First-principles data

Calculations on BBaCuLaO$_{5}$ in P4bm, tetragonal with r2SCAN yield a formation energy of -2.73 eV per atom.
With r2SCAN+rVV10, we obtain for F$_{4}$IrO in C222$_{1}$, orthorhombic a calculated band gap of 0.66 eV.
Calculations on monazite-type CaSO4 in P21/c with HSE06 yield a calculated band gap of 8.21 eV.
Calculations on CrO$_{6}$Pt$_{2}$ in C2/m, monoclinic with r2SCAN+U yield a formation energy of -1.14 eV per atom.
Calculations on La2MnGaO6 in P21/c with r2SCAN+U yield a volume of 12.1 Å³ per atom.
Calculations on CsRbTc2Br6 in Fm-3m with r2SCAN yield a density of 4.45 g/cm³, an energy above competing phases of 233 meV/atom and a cohesive energy of 3.17 eV/atom.
With PBE, we obtain for Sc3GeB in Pm-3m a volume of 19.1 Å³ per atom.
Calculations on beta-B$_{4}$CaO$_{7}$ with HSE06 yield a calculated band gap of 8.54 eV.
With r2SCAN, we obtain for CIr$_{2}$Th$_{2}$ in P-3m1, trigonal a magnetic moment of 0.00 μB per atom.
Calculations on AsFFeLiO$_{4}$ in P-1, triclinic with r2SCAN+U yield a density of 3.96 g/cm³ and an energy above competing phases of -17 meV/atom.
Calculations on As$_{2}$Ga$_{2}$Mg in R-3m, rhombohedral with r2SCAN+rVV10 yield a volume of 21.0 Å³ per atom.
Calculations on tetragonal DyGe2Ir4 in #136 with PBE yield a volume of 16.7 Å³ per atom.
Calculations on LiMoO2 in I41/amd with r2SCAN+U yield a gain of the lowest order found, collinear or not, over the try's own of 0.0 meV per magnetic atom, a gain of a non-collinear order with the crystal held of 13.2 meV per magnetic atom, a gain of a non-collinear order over the lowest collinear one of 0.0 meV per magnetic atom, a gain of a non-coplanar order over the lowest flat or collinear one of 0.0 meV per magnetic atom, a lead of the lowest order, collinear or not, over parallel spins of 235 meV per magnetic atom and a magnetisation with spins free to turn of 0.00 T.
With r2SCAN+rVV10, we obtain for AgTbTe$_{2}$ in P-42$_{1}$m, tetragonal a formation energy of -1.08 eV per atom.
Calculations on Gd-124 (Ba$_{2}$Cu$_{4}$GdO$_{8}$) with r2SCAN yield a density of 6.66 g/cm³, an energy above competing phases of -6 meV/atom, a cohesive energy of 4.97 eV/atom and a states at Fermi level of 0.22 per eV per atom.
Experimentally, Br6Cs2Pt (Fm-3m) has an optical gap of 1.88 eV (powder). With HSE06, we obtain for vacancy-ordered double perovskite Br$_{6}$Cs$_{2}$Pt a calculated least direct gap of 2.28 eV and a calculated band gap with spin-orbit coupling of 2.21 eV.
Calculations on C$_{2}$K$_{2}$Pt in P-3m1, trigonal with PBE yield a magnetic moment of 0.00 μB per atom.
With r2SCAN, we obtain for Cu$_{2}$MoO$_{4}$ in I4$_{1}$/amd, tetragonal a density of 0.88 g/cm³, an energy above competing phases of 166 meV/atom and a cohesive energy of 4.79 eV/atom.
Calculations on KSb(PO4)2 in C2/m with r2SCAN yield a formation energy of -2.17 eV per atom.
Calculations on BaLaMgO$_{6}$Ta in F-43m, cubic with r2SCAN yield a magnetic moment of 0.00 μB per atom.
Calculations on SiB2O4F2 in I-42d with PBE yield a magnetic moment of 0.00 μB per atom.
Calculations on Ag$_{3}$BiBr$_{2}$S$_{2}$ in R-3m, rhombohedral with r2SCAN+rVV10 yield a formation energy of -0.39 eV per atom.
With r2SCAN+U, we obtain for Ba$_{2}$Cr$_{2}$Fe$_{4}$O$_{11}$ in R3, rhombohedral a magnetic moment of 0.00 μB per atom.
Calculations on Fe$_{5}$O$_{14}$Ti$_{3}$ in Cm, monoclinic with r2SCAN+U yield a volume of 11.4 Å³ per atom.
With r2SCAN+rVV10, we obtain for LiLuS$_{2}$ in P-3m1, trigonal a formation energy of -2.06 eV per atom.
Calculations on BO$_{4}$V$_{2}$ in F-43m, cubic with PBE yield a density of 5.05 g/cm³, an energy above competing phases of 68 meV/atom, a cohesive energy of 6.39 eV/atom and a states at Fermi level of 0.11 per eV per atom.
Calculations on orthorhombic FrI4LiMg in #40 with r2SCAN yield a magnetic moment of 0.00 μB per atom.
With r2SCAN, we obtain for GaNa$_{2}$S$_{4}$Tl in I-4, tetragonal a magnetic moment of 0.00 μB per atom.
With PBE, we obtain for B$_{2}$NiO$_{6}$Ti in R-3, rhombohedral a formation energy of -2.21 eV per atom.
Calculations on LiPN2 in I-42d with HSE06 yield a calculated band gap of 5.13 eV.
Measurements on NbO4Y (I41/a) find a density of 5.7 g/cm³ (fergusonite, tetragonal, natural mineral). With PBE, we obtain for T-NbO$_{4}$Y a density of 5.37 g/cm³, an energy above competing phases of 2 meV/atom and a cohesive energy of 7.11 eV/atom.
With r2SCAN, we obtain for FeCo2Ni2Al3 in Pn-3m a formation energy of -0.50 eV per atom.